Calculated properties

ZnGeO3 (zinc metagermanate) in Amm2 | rigid-ion Morse (force field) (remark: without LO-TO splitting) | maximum zone-center phonon frequency (no LO-TO splitting): 924 cm^-1
YAgSn2S4 in P2/m, +1% uniaxial strain along [001] | PBEsol (remark: without LO-TO splitting) | maximum zone-center phonon frequency (no LO-TO splitting): 279 cm^-1
MgRhZnGa in F-43m | HSE12s (remark: without LO-TO splitting) | maximum zone-center phonon frequency (no LO-TO splitting): 292 cm^-1
Sc2FeCuCo4C2 in I4/mmm, at 8 GPa | PBEsol (remark: without LO-TO splitting) | maximum zone-center phonon frequency (no LO-TO splitting): 760 cm^-1
BaMn2NAs in I4mm | SevenNet-0 (machine-learned potential) (remark: without LO-TO splitting) | maximum zone-center phonon frequency (no LO-TO splitting): 591 cm^-1
RhCuTe4 in P2/m, +1.6% uniaxial strain along [100] | r2SCAN (remark: without LO-TO splitting) | maximum zone-center phonon frequency (no LO-TO splitting): 228 cm^-1
LuScTi4Co6 in I4/mmm | r2SCAN (remark: without LO-TO splitting) | maximum zone-center phonon frequency (no LO-TO splitting): 321 cm^-1
TaNb3AsBi3 in Pmm2, +1.2% uniaxial strain along [010] | MACE-MPA-0 (machine-learned potential) (remark: without LO-TO splitting) | maximum zone-center phonon frequency (no LO-TO splitting): 198 cm^-1
AlB2P2As in I-4m2, -1.5% biaxial strain in the (100) plane | PBEsol (remark: without LO-TO splitting) | maximum zone-center phonon frequency (no LO-TO splitting): 709 cm^-1
GaNbO4 in C2/m, +4.5% biaxial strain in the (010) plane | r2SCAN (remark: without LO-TO splitting) | maximum zone-center phonon frequency (no LO-TO splitting): 862 cm^-1
ordered GaP0.25Sb0.75 in P3m1 | PBEsol (remark: without LO-TO splitting) | maximum zone-center phonon frequency (no LO-TO splitting): 335 cm^-1
AgSeO3 in P21/m, +4.5% biaxial strain in the (001) plane | PBEsol (remark: without LO-TO splitting) | maximum zone-center phonon frequency (no LO-TO splitting): 804 cm^-1
3R-tungsten disulfide in R3m, at 0.5 GPa | rev-vdW-DF2 (remark: without LO-TO splitting) | maximum zone-center phonon frequency (no LO-TO splitting): 426 cm^-1; vs experiment: WS2 (P63/mmc): highest zone-centre phonon = 438 cm⁻¹ (at 300 K, by infrared reflectance, on a pressed pellet)
KTaO3 in Pm-3m, started as Pm-3m | PET-OMAD-S (machine-learned potential) (remark: without LO-TO splitting) | maximum zone-center phonon frequency (no LO-TO splitting): 525 cm^-1; vs experiment: highest zone-centre phonon = 546 cm⁻¹ (single crystal, 300 K, hyper-Raman scattering)
ZrAl2 (zirconium dialuminide) in P6/mmm, -4.5% uniaxial strain along [1-100], other dimensions held | HSEsol (remark: without LO-TO splitting) | maximum zone-center phonon frequency (no LO-TO splitting): 473 cm^-1
Mg6TiO8 in Fm-3m, +1.5% uniaxial strain along [001] | HSE06 (remark: without LO-TO splitting) | maximum zone-center phonon frequency (no LO-TO splitting): 683 cm^-1
HgBeZn2S2Se2 in P2 | r2SCAN (remark: without LO-TO splitting) | maximum zone-center phonon frequency (no LO-TO splitting): 459 cm^-1
AgNCO in P21/m, +2% biaxial strain in the (001) plane, other dimensions held | r2SCAN+D3(BJ) (remark: without LO-TO splitting) | maximum zone-center phonon frequency (no LO-TO splitting): 2235 cm^-1; vs experiment: unstrained AgNCO (P21/m): highest zone-centre phonon = 2152 cm⁻¹ (powder, FT-IR absorption)
ilmenite nickel titanate in R-3, -1.5% uniaxial strain along [0001] | B3LYP (remark: not the ground state; without LO-TO splitting) | maximum zone-center phonon frequency (no LO-TO splitting): 710 cm^-1; vs experiment: unstrained NiTiO3 (R-3): highest zone-centre phonon = 705 cm⁻¹ (powder, Raman spectroscopy)
CaCdSi2N4 in I-4, on the lattice of CaZnSi2N4 | r2SCAN (remark: without LO-TO splitting) | maximum zone-center phonon frequency (no LO-TO splitting): 994 cm^-1
Bi2STeBr2 in P3m1 | HSE06+D3 (remark: without LO-TO splitting) | maximum zone-center phonon frequency (no LO-TO splitting): 244 cm^-1
ScZrRhCu in F-43m, at 6 GPa | PET-OMAD-S (machine-learned potential) (remark: without LO-TO splitting) | maximum zone-center phonon frequency (no LO-TO splitting): 246 cm^-1
CaScSb in P4/nmm | PBEsol (remark: without LO-TO splitting) | maximum zone-center phonon frequency (no LO-TO splitting): 241 cm^-1
ZrSSe in P63mc | rVV10 (remark: without LO-TO splitting) | maximum zone-center phonon frequency (no LO-TO splitting): 308 cm^-1